{"compound": "ordered Mg0.5Zn0.5Cl2", "space_group": "C2/m, no. 12", "method": "PBE+D3(BJ)", "softest optical mode frequency at q = 0 (negative if unstable) [cm⁻¹]": 92.79}
{"compound": "ε-GaTe", "system": "nanosheet, 2-layer stack", "method": "HSE06@PBE", "theoretical energy gap [eV]": 1.4, "experimental value": "GaTe (C2/m): band gap 1.67 eV (nanostructure, 4 layers, room-temperature photoluminescence peak)"}
{"compound": "Bi2LaFeO6", "space_group": "R3, no. 146", "method": "PBE", "volumetric mass density [g/cm³]": 7.602, "nearest-neighbor distance averaged over all atoms [Å]": 2.168, "lattice parameter along the a axis [Å]": 5.974, "lattice parameter c [Å]": 15.03, "mean Fe–neighbor distance (6 nearest neighbors) [Å]": 2.123, "mean La–neighbor distance (6 nearest neighbors) [Å]": 2.431}
{"compound": "ZnCr2O4", "space_group": "I41/amd, no. 141", "system": "neutral Li interstitial defect (Li_i), 28-atom supercell", "method": "LDA", "remark": "doubtful", "M_tot per cell [Bohr magnetons]": 0.028, "max. atomic spin moment m_s [Bohr magnetons]": 2.722}
{"compound": "ordered Sc0.8In0.2N(110) surface", "space_group": "I4/mmm, no. 139", "system": "slab thickness = 9.1 Å", "method": "r2SCAN+D3(BJ)-ATM", "electron affinity χ [eV]": 2.7}
{"compound": "ordered Sb2Se0.5Te2.5", "system": "neutral Se-on-Te antisite (Se_Te) (site 2 of 3) in a sheet, 20-atom supercell", "method": "HSE06@PBE", "remark": "doubtful", "electron affinity χ [eV]": 4.4}
{"compound": "ZrO2", "space_group": "Pca21", "system": "(100) surface, 10.5 Å film", "method": "HSE06@PBE", "theoretical energy gap [eV]": 5.5, "experimental value": "bulk ZrO2 (P21/c): band gap 5.5 eV"}
{"compound": "W2MoSiGe5", "space_group": "C2, no. 5", "method": "PBE", "energy relative to the composition-weighted average of W2MoSi6 and W2MoGe6 in their C222 forms [meV/atom]": 21.34}
{"compound": "Sc4AlInN6", "space_group": "Cm, no. 8", "method": "PBE", "remark": "doubtful: it includes the strain energy of another functional's geometry", "energy relative to the composition-weighted average of Sc2InN3 and Sc2AlN3 in their C2/m forms [meV/atom]": 1.509}
{"compound": "hexagonal RhB(10-10) surface", "system": "slab thickness = 8.7 Å", "method": "PBE", "remark": "doubtful: it includes the strain energy of another functional's geometry", "surface energy per unit area [J/m^2]": 2.4}
{"compound": "Mg3S2Te", "space_group": "P3m1, no. 156", "system": "Al dopant on a Mg site (Al_Mg) (next to 1 S and 3 Te), substituted fraction x = 1/12", "method": "RPBE+D3", "remark": "doubtful: it includes the strain energy of another functional's geometry", "substitution energy [eV]": 1.8}
{"compound": "r-BN", "system": "nanosheet, 2-layer stack", "method": "HSE06@PBE", "theoretical energy gap [eV]": 5.7, "experimental value": "BN (R3m): optical gap 6.15 eV (film, 1 layer, 4 K, deep-UV reflectance contrast)"}
{"compound": "ordered Hf0.5Zr0.5Se2", "space_group": "C2/m, no. 12", "system": "nanosheet, layer count 1", "method": "LDA", "electron affinity χ [eV]": 5.4}
{"compound": "LaNi2Ge2", "space_group": "I4/mmm, no. 139", "method": "PBE", "theoretical energy gap [eV]": 0.0, "experimental value": "band gap 0 eV (a metal, no gap)"}
{"compound": "Janus PtSSe", "space_group": "P3m1, no. 156", "system": "nanosheet, 4-layer stack", "method": "r2SCAN", "remark": "doubtful", "workfunction [eV]": 5.7}
{"compound": "hcp Ag", "space_group": "P63/mmc, no. 194", "method": "EAM (force field)", "mean atomic volume [Å³ per atom]": 17, "experimental value": "volume 17.81 Å³/atom (diffraction)"}
{"compound": "Fe2AsI", "system": "nanosheet", "method": "PBE", "electronic density of states near the Fermi level (within about 0.4 eV) [states/eV per atom]": 0.738, "spin polarization near the Fermi level [%]": -9.40, "max. atomic spin moment m_s [Bohr magnetons]": 2.489}
{"compound": "B2 CoAl", "method": "PBE", "remark": "doubtful: it includes the strain energy of another functional's geometry", "E_f [eV/atom]": -0.6, "experimental value": "formation enthalpy -26.4 kcal/mol, or -0.572 eV/atom (298 K)"}
{"compound": "ZrTaC2", "space_group": "R-3m", "system": "(11-20) surface, 6.4 Å film", "method": "PBEsol", "workfunction [eV]": 3.7}
{"compound": "WMoS2Se2", "space_group": "Pm", "system": "sheet, 1 layer", "method": "r2SCAN+D3(BJ)", "remark": "doubtful", "valence band maximum below the vacuum level [eV]": 6.1}
{"compound": "B1 ScS(110) surface", "system": "slab thickness = 5.5 Å", "method": "r2SCAN", "workfunction [eV]": 2.7}
{"compound": "SiO2", "space_group": "I-4", "system": "(110) surface, 12.5 Å film", "method": "r2SCAN", "remark": "doubtful: it includes the strain energy of another functional's geometry", "surface energy per unit area [J/m^2]": 1.8, "experimental value": "SiO2 (amorphous): mean surface energy 0.259 J/m² (296 K, heat of solution)"}
{"compound": "PbCdSSe(11-20) surface", "space_group": "R3m, no. 160", "system": "slab thickness = 8.0 Å", "method": "r2SCAN", "valence band maximum below the vacuum level [eV]": 5.2}
{"compound": "MgZn2O3(010) surface", "space_group": "Imm2, no. 44", "system": "slab thickness = 14.5 Å", "method": "PBEsol", "surface energy per unit area [J/m^2]": 1.1}